Formula  Space group  expt.  Theory  Remark  Cell volume per atom [Å^3/atom]
cementite-type Pd3Si  -  -  rev-vdW-DF2  -  14.6
triclinic RuP4  -  volume = 15.44 Å³/atom (diffraction)  rev-vdW-DF2  -  15.7
hcp Hf  -  volume = 22.35 Å³/atom (diffraction)  rev-vdW-DF2  -  22.0
AlI3  P21/c  volume = 41.17 Å³/atom (diffraction)  rev-vdW-DF2  -  41.8
Pd8Al21  I41/a  -  rev-vdW-DF2  -  15.8
Ru2Al3  I4/mmm  -  rev-vdW-DF2  -  13.7
Ru4Al13  C2/m  -  rev-vdW-DF2  -  15.3
RhO2  P42/mnm  -  rev-vdW-DF2  open d shells are described poorly without a U  10.5
Ru2B3  P63/mmc  volume = 9.36 Å³/atom (diffraction)  rev-vdW-DF2  -  9.4
Nb3P  P42/n  -  rev-vdW-DF2  -  16.3
Mo3Al8  C2/m  -  rev-vdW-DF2  -  15.1
fluorite-type VH2  -  volume = 6.49 Å³/atom (diffraction)  rev-vdW-DF2  -  6.2
rutile VO2  -  volume = 9.77 Å³/atom (diffraction)  rev-vdW-DF2  has imaginary modes; open d shells are described poorly without a U  9.8
HfI3  P63/mcm  -  rev-vdW-DF2  has imaginary modes  37.9
Cr23C6-type Co23B6  -  volume = 9.87 Å³/atom (diffraction)  rev-vdW-DF2  a lower electronic state may exist  9.6
WOF4  I4  WOF4 (C2/m): volume = 14.86 Å³/atom (diffraction)  rev-vdW-DF2  has imaginary modes  14.4